Compound & Space group & System & Functional & Result & experiment \\
\hline
SrZrO$_{3}$ & Pnma & - & r2SCAN & formation energy -3.59 eV per atom & formation enthalpy = -1767.3 kJ/mol (298 K) \\
ZrTa$_{2}$B$_{2}$C & Cmmm & - & r2SCAN & ρ$_{calc}$ 11.24 g/cm3; E$_{compound}$ − E$_{competing}$ phases 67 meV per atom; energy of cohesion 7.79 eV per atom; density of states at the Fermi level 0.19 per eV per atom & - \\
Ba$_{2}$ZnGa$_{3}$ & P6/mmm & - & r2SCAN & formation energy -0.47 eV per atom & - \\
spinel ZnCr$_{2}$O$_{4}$ & - & - & r2SCAN+U, at 300 K with vibrations & vibrationally corrected r²SCAN+U equilibrium volume at room temperature 10.42 Å^3/atom & volume = 10.32 Å³/atom (298 K, diffraction) \\
Cs$_{2}$PuF$_{6}$ & Fm-3m & - & r2SCAN+rVV10 & ρ$_{calc}$ 5.34 g/cm3; energy of cohesion 4.68 eV per atom & - \\
Os$_{2}$Rh$_{2}$Ir & R-3m & - & r2SCAN & formation energy 0.05 eV per atom & - \\
SrV2O6 & C2/m & - & HSE06 & calculated E$_{g}$ 4.52 eV & - \\
MgMnCl4 & P2/m & element: Mn & PBEsol+U+V (U and V by linear response) & largest magnetic moment on any atom calculated with PBEsol+U+V 4.48 μB & - \\